trigonal AlBGaN₃ (space group P3m1), at 3 GPa by GGA-PBEsol => calculated direct band gap 3.486 eV
rock-salt ClLi, at 3 GPa by PBE0 => calculated direct band gap 9.027 eV [experiment: ClLi (NaCl structure, Fm-3m) at ambient pressure: band gap 9.4 eV]
rhombohedral ordered In₀.₅Al₀.₅N (space group R3m) by HSE06 hybrid DFT => calculated direct band gap 1.824 eV [experiment: In0.5Al0.5N (alloy, wurtzite, P63mc): optical gap 2.56 eV (film, sputtered on sapphire, degenerate n-type 10^20-10^21 cm-3, Burstein-Moss shifted)]
trigonal ordered In₀.₂₅Ga₀.₇₅N (space group P3m1), -2.4% uniaxial strain along [0001], other dimensions held by GGA-PBE => calculated direct band gap 0.566 eV [experiment: In0.25Ga0.75N (alloy, wurtzite, P63mc): band gap 2.71 eV (film, spectroscopic ellipsometry)]
SSeZr, isolated sheet, on the lattice of PtSSe by HSE06 hybrid DFT => calculated direct band gap 1.978 eV
tetragonal ordered PbZr₀.₅Ti₀.₅O₃ (space group I4mm), -2.4% biaxial strain in the (001) plane, other dimensions held by GGA-PBEsol => calculated direct band gap 2.622 eV
Ag4HfSe2S2 (space group P-421m) by HSE06 hybrid DFT => calculated direct band gap 2.380 eV
trigonal ordered MoS₁.₅Se₀.₅ (space group P3̄m1), +3% shear strain between [1-100] and [11-20] by PBE+D3(BJ) => calculated direct band gap 1.560 eV